| Crystal | Space group | Case | Method | Result | experiment |
|---|---|---|---|---|---|
| La2Au6Tl | P-3m1, trigonal | - | hybrid DFT (HSE06) | K_0 85 GPa | - |
| SrLi2Au2Al2 | R-3m, rhombohedral | lattice parameters set to SrMg2Au2Al2 values | rev-vdW-DF2 | mean density of states in a window of roughly ±0.2 eV centred on E_F 0.524 states/eV per atom | - |
| UO3 | P212121 | +5.4% shear strain between [100] and [010] | rMS-RPBEl | computed smallest valence-to-conduction band gap at the same k-point 2.180 eV | unstrained UO3 (P21): band gap 2.17 eV (experimental value quoted from Idriss) |
| ferrocene (C10H10Fe) | P2_1/c, monoclinic | pressure: 1 GPa | DD-r2SCANH | computed band-gap energy 6.96 eV | - |
| Ta3Pd | Pm-3n, cubic | - | hybrid DFT (HSE06) | computed band-gap energy 0.00 eV | - |
| Rb2KAu3Sb2 | R-3m, rhombohedral | - | DFT-PBEsol | ΔE_f -0.40 eV/atom | - |
| PbGe3C2 | P3m1 | - | DFT (r2SCAN) | lattice parameter along the a axis 3.674 angstrom; lattice parameter c 9.180 angstrom; density ρ 6.951 g/cm^3; mean nearest-neighbor separation 2.062 angstrom | - |
| GeSiO3 | Pm-3m, cubic | - | DFT-PBEsol | strong-absorption edge at α = 10 × 10⁴ cm⁻¹ 3.424 eV; R at 589 nm 23.63 %; 589 nm refractive index 2.892; k (589 nm) 0.000; 193 nm refractive index 1.887; k (193 nm) 1.663 | - |
| HfTi2S2Se4 | P3m1 | on the lattice of HfZr2S2Se4 | r2SCAN+D3(BJ) | K_0 21 GPa | - |
| Sc4TaNbCo6 | I4/mmm, tetragonal | - | HSE12s | computed band-gap energy 0.00 eV | - |
| CaCo3CuB | P6/mmm, hexagonal | - | DFT-PBEsol | cell volume per atom 12.2 Å³/atom | - |
| Ag4Zn5Al | P4/mmm | - | DFT (r2SCAN) | cell volume per atom 15.5 Å³/atom | - |